Computed values

[r²SCAN and r²SCAN+rVV10] tetragonal Pb9TiO11 (P4): no = 2.552, n (E ∥ c) = 2.338
[r²SCAN and r²SCAN+rVV10] orthorhombic LaSeCl (Pnma): static k value = 17
[r2SCAN meta-GGA] orthorhombic AgCrSnSe4 (Imma): root-mean-square displacement of Ag along one axis at 0 K = 0.047 Å, root-mean-square displacement of Cr along one axis at 0 K = 0.043 Å, root-mean-square displacement of Sn along one axis at 0 K = 0.039 Å, root-mean-square displacement of Se along one axis at 0 K = 0.042 Å
[r2SCAN meta-GGA] wolframite-type magnesium tungsten oxide (P2/c): thermal expansion coefficient along the a axis at room temperature = 8.5 ×10⁻⁶ K⁻¹, coefficient of linear thermal expansion (CLTE) parallel to b at room temperature = 7.4 ×10⁻⁶ K⁻¹, lattice thermal expansion coefficient (1/c)(dc/dT) at room temperature = 6.6 ×10⁻⁶ K⁻¹; vs experiment: linear thermal expansion coefficient = 8.26 10⁻⁶/K (along b, 303 to 873 K, high-temperature powder XRD)
[r²SCAN+SOC] trigonal MgAs2O6 (P-31m), electron transport: highest power factor normalised by the relaxation time at room temperature = 2.6 ×10¹⁰ W/(m K² s), highest power factor normalised by the relaxation time at 600 K = 7.1 ×10¹⁰ W/(m K² s), highest power factor normalised by the relaxation time at 900 K = 13 ×10¹⁰ W/(m K² s)
[r²SCAN+SOC] tetragonal MgAu2O4 (I4_1/a): σaa/τ at zero doping and T = 900 K = 0.00068 ×10¹⁸ per Ω m s, ratio of c-axis electrical conductivity to relaxation time at 900 K without doping = 0.00015 ×10¹⁸ per Ω m s
[r²SCAN+rVV10] monoclinic SrAl2Cl8 (strontium tetrachloroaluminate) (P2/c): average self-force constant of Sr = 70 N/m, average self-force constant of Al = 266 N/m, average self-force constant of Cl = 95 N/m
[r2SCAN meta-GGA] orthorhombic LiCaAs (Pnma), at 600 K: a-axis lattice thermal conductivity of a single 100 nm grain = 2.2 W m⁻¹ K⁻¹, κL along b in a single 100 nm grain = 2.5 W m⁻¹ K⁻¹, c-axis lattice thermal conductivity of a single 100 nm grain = 1.7 W m⁻¹ K⁻¹
[r²SCAN+rVV10] orthorhombic La3GeS6 (Cmc2_1): first-neighbor distance r(Ge–S) = 2.31 Å, first-neighbor distance r(La–S) = 2.81 Å
[r²SCAN+rVV10] Ag2WS4 (P-42m), at 300 K: lattice thermal conductivity κL in the a direction = 2.5 W m⁻¹ K⁻¹, lattice thermal conductivity κl in the b direction = 2.5 W m⁻¹ K⁻¹, κph ∥ c = 0.81 W m⁻¹ K⁻¹
[r²SCAN and HSE06] monoclinic Ba2SrY2Cu2PtO10 (C2/m): ν of the strongest IR band = 577 1/cm, intensity of the strongest IR band = 2023 km/mol, combined IR intensity of all vibrational modes = 11206 km/mol, maximum polar-mode LO frequency ωLO = 681 1/cm
[r2SCAN meta-GGA] hexagonal InAlO3 (P6_3/mmc), at 300 K: a-axis lattice thermal conductivity of a single 100 nm grain = 16 W m⁻¹ K⁻¹, κL along b in a single 100 nm grain = 16 W m⁻¹ K⁻¹, c-axis lattice thermal conductivity of a single 100 nm grain = 12 W m⁻¹ K⁻¹